DFT results

At the GGA-PBE level, the B20 rhodium germanide (001) surface [P213, no. 198] (7.3 Å thick layer) shows a density of states within about 0.2 eV of the Fermi level of 0.643 states/eV per atom.
At the HSE03 level, the (100) surface of ZrTiO4 [I-4m2] (3.9 Å film) shows a theoretical smallest direct gap of 5.297 eV. As measured, bulk ZrTiO4 (alloy, Pbcn) has a band gap of 3.65 eV (diffuse reflectance at room temperature).